Calculated properties

Within MACE-MPA-0 (machine-learned potential), monoclinic TiNb3Co4Si4 (Pm) is found to have an energy of formation of -0.21 eV/atom.

Within HSE, orthorhombic CuInSnS4 (Imma) is found to have a computed widest gap near the Fermi level of 1.358 eV and a computed gap between filled and empty levels of 1.358 eV. Measurements on CuInSnS4 (alloy, Fd-3m) find a band gap of 1.52 eV (UV-vis-NIR spectroscopy).

A neutral Cu vacancy in Ti4Cu3O12 (Im-3) (38-atom cell) was studied in r²SCAN, where its mean outward shift of the defect site's first shell of neighbours equals 0.189 Å and its largest shift of a host atom equals 0.195 Å.

Within HSE, the trigonal CoAu2CuSn4 (11-20) surface (P3m1) (thickness t = 6.2 Å) (remark: doubtful: it includes the strain energy of another functional's geometry) is found to have a surface energy of 0.95 J/m2.

Neutral v_{Rh} in tetragonal FeRhNi2 (I4/mmm) (relative to the pure elements, supercell of 36 atoms) was studied in r2SCAN+rVV10 (remark: doubtful: it includes the strain energy of another functional's geometry), where its defect formation energy equals 2.09 eV.

Within PET-OMat-S (machine-learned potential), Sb_{Sn} in tetragonal ScZr3Sn2 (P-4m2) (substituted fraction x = 1/8) is found to have a substitution energy of -0.55 eV.

Within SOGGA, the tetragonal Co4Ni5 (100) surface (I4/mmm) (thickness t = 11.0 Å) is found to have a net moment of 1.15 μB/atom.

Within HSE, a neutral O vacancy (site 1 of 2) in Mg2CoWO6 (R3) (40-atom cell, from the pure elements) (remark: doubtful) is found to have a defect formation energy of 5.96 eV.

tetragonal Nb6MoRu (I4/mmm) was studied in r²SCAN, where its computed band gap equals 0.00 eV.

Within DD-r2SCANH, neutral Ca_{I} in rhombohedral KCa2O6I (R3) (calculated in a cell of 40 atoms) (remark: doubtful) is found to have a computed widest gap near the Fermi level of 2.528 eV.

Neutral v_{Fe} in hexagonal FeIrGa (P-62m) (calculated in a cell of 27 atoms) was studied in r²SCAN, where its mean outward shift of the defect site's first shell of neighbours equals -0.028 Å and its largest shift of a host atom equals 0.176 Å.

The (110) surface of AgIn5 (P4/mmm) (9.2 Å film) was studied in DFT-LDA, where its computed band gap equals 0.00 eV.

Within r²SCAN, the tetragonal WPtNi (110) surface (I4mm) (thickness t = 5.8 Å) is found to have a surface energy of 2.80 J/m2.

orthorhombic CaMg5Cu2 (Immm) was studied in HSEsol, where its density of states within about 0.2 eV of the Fermi level equals 0.399 states/eV per atom.

Within MGGAC, neutral Fe_{Ti} in cubic TiFe4In (F-43m) (calculated in a cell of 24 atoms) (remark: doubtful) is found to have a density of states within about 0.4 eV of the Fermi level of 0.774 states/eV per atom, a spin polarisation near the Fermi level of -43.38 %, a net spin moment of the cell of 37.93 μB and a largest spin moment on one atom of 3.086 μB.

Neutral S_{Mo} in hexagonal TiMo2TaS8 (P-6m2) (calculated in a cell of 36 atoms) was studied in r2SCAN+rVV10 (remark: doubtful), where its density of states within about 0.4 eV of the Fermi level equals 0.355 states/eV per atom.

Within mBEEF, the monoclinic Mg3La2Pd2 (100) surface (C2/m) (thickness t = 4.8 Å) is found to have a density of states within about 0.2 eV of the Fermi level of 0.926 states/eV per atom.

orthorhombic Ag2SnSe3 (Cmc21) was studied in HSE, where its energy of formation equals -0.33 eV/atom.

the tetragonal KGdTe4 (100) surface (P4/nbm) (thickness t = 13.5 Å) was studied in HSE, where its electron affinity equals 3.58 eV.

Ba12Sr10CaMg (C2/m) was studied in WC (remark: doubtful: it includes the strain energy of another functional's geometry), where its energy of formation equals 0.08 eV/atom.

tetragonal NbGa (I41/amd) was studied in SOGGA (remark: doubtful: it includes the strain energy of another functional's geometry), where its energy of formation equals -0.38 eV/atom.

Within DFT-LDA, orthorhombic TaIr (Pmma) is found to have a density of states within about 0.4 eV of the Fermi level of 0.780 states/eV per atom.

the tetragonal MgGa2GeN4 (100) surface (I-42m) (thickness t = 9.2 Å) was studied in HSE, where its ionization energy equals 6.60 eV.

Within HSE, K_{Ag} in tetragonal AgHg2BSe4 (I-4) (substituted fraction x = 1/4) is found to have a computed widest gap near the Fermi level of 0.641 eV and a computed gap between filled and empty levels of 0.641 eV.

Within GGA-PBEsol, the tetragonal Nb3Al2 (100) surface (P4/mbm) (thickness t = 10.4 Å) is found to have a work function of 4.30 eV.

The (100) surface of RbO4I (I41/a) (9.0 Å film) was studied in HSE, where its ionization energy equals 8.50 eV.

Within GGA-PBEsol, orthorhombic YbVO3 (Pnma) is found to have a lattice constant a of 5.456 Å, a lattice constant b of 7.467 Å, a lattice constant c of 5.197 Å, a density of 8.533 g/cm³, a mean distance to the nearest neighbour of 2.006 Å and a shortest distance between two atoms of 1.932 Å. Experimentally, it has a = 5.566, b = 7.545, c = 5.232 Å (diffraction, on the paper's own axes).

Within GGA-PBEsol, the trigonal MgYNi2Ga2 (10-10) surface (P-3m1) (thickness t = 14.4 Å) is found to have a surface energy of 1.88 J/m2.

Ta_{Nb} (next to 4 C and 2 N) in monoclinic Ti3NbC2N2 (Pm) (substituted fraction x = 1/4) was studied in r²SCAN, where its density of states within about 0.4 eV of the Fermi level equals 0.346 states/eV per atom.

A two-dimensional (2D) nanosheet of orthorhombic WMoS2Se2 (Pmc21) (N = 2 layers) was studied in DFT-LDA, where its ionization energy equals 5.42 eV.

Within GGA-PBEsol, monoclinic In4Al2P3As3 (Cm) is found to have a volume of 24.9 Å³/atom.

Within r2SCAN+SOC, Pb_{Mg} in tetragonal MgYPd2 (P4/mmm) (substituted fraction x = 1/8) (remark: doubtful: it includes the strain energy of another functional's geometry) is found to have a substitution energy of 0.84 eV.